With r2SCAN meta-GGA, we obtain for cesium auride (Fm-3m) a volume of 48.2 Å³ per atom. When CsAu (Pm-3m) is measured, the volume is 38.71 Å³/atom (diffraction).
With optPBE-vdW, we obtain for CuInSe2 (R-3m) a lowest optical phonon at the zone centre (negative if imaginary) of 51.24 cm⁻¹.
With DFT (PBEsol), we obtain for Nb2CuSb3 (P-4m2) a formation energy of -0.23 eV per atom.
Calculations on MoNbHf4 (Cmmm) with r2SCAN meta-GGA yield a mean distance from Nb to its 12 nearest neighbours of 3.095 Å.
With r²SCAN+D3(BJ), we obtain for TaNbP2O10 (Amm2) a lowest optical phonon at the zone centre (negative if imaginary) of 22.32 cm⁻¹, a mean electronic relative permittivity of 3.505 and a long-wavelength refractive index (mean over directions) of 1.872.
Calculations on WHf2Se2Te4 (P3m1) with HSE06 hybrid DFT yield a computed band gap of 0.00 eV.
Calculations on HgCd4Te5 (I-4) with DFT (PBEsol) yield a volume of 34.2 Å³ per atom.
With MS2, we obtain for SnCa4P (P4/mmm) a formation energy of -0.74 eV per atom.
With vdW-DF-cx, we obtain for calcium orthogermanate (Pbam) a formation energy of -2.79 eV per atom.
Calculations on TiNbGe2 (P2/m) with r2SCAN meta-GGA yield a formation energy of -0.37 eV per atom.
Calculations on In3GaAlAs5 (R3m) with r2SCAN meta-GGA (remark: without LO-TO splitting) yield a highest zone-center phonon frequency of 363 cm⁻¹.
With r2SCAN meta-GGA, we obtain for Bi2ScSbS6 (P1) (uniaxially strained by +1.2% along [001]) a lattice constant a of 8.069 Å, a lattice constant b of 8.100 Å, a lattice constant c of 8.250 Å, a density of 4.849 g/cm³, a mean distance to the nearest neighbour of 2.551 Å and a shortest distance from S to its first shell of neighbours of 2.449 Å.
Calculations on CdScCsF6 (P312) with HSE06 hybrid DFT yield a bulk modulus of 26 GPa.
With BEEF-vdW, we obtain for SnPb3Se4 (R-3m) (remark: without LO-TO splitting) a highest zone-center phonon frequency of 146 cm⁻¹.
With HSE06 hybrid DFT, we obtain for CaScCu2Ga2 (P-3m1) a volume of 19.0 Å³ per atom.
Calculations on GeSiC (Imm2) ([100] axis strained by +3%, remaining dimensions unchanged) with PET-OMAD-S (machine-learned potential) (remark: without LO-TO splitting) yield a highest zone-center phonon frequency of 641 cm⁻¹.